{"compound": "monoclinic thallium antimony sulfide", "space_group": "C2/c", "method": "r²SCAN+rVV10", "remark": "without LO-TO splitting", "top optical phonon [cm-1]": 327}
{"compound": "tetragonal rubidium cadmium chloride (Rb3Cd2Cl7)", "space_group": "I4/mmm", "method": "r²SCAN+rVV10", "remark": "without LO-TO splitting", "top optical phonon [cm-1]": 264}
{"compound": "CuIn5S8 thiospinel", "measured": "CuIn5S8 (thiospinel, F-43m): highest zone-centre phonon = 360 cm⁻¹ (film, 300 K, Raman)", "method": "DFT-r2SCAN", "remark": "without LO-TO splitting", "top optical phonon [cm-1]": 361}
{"compound": "monoclinic LaSbO3", "space_group": "P21/c", "method": "DFT-r2SCAN", "remark": "without LO-TO splitting", "top optical phonon [cm-1]": 783}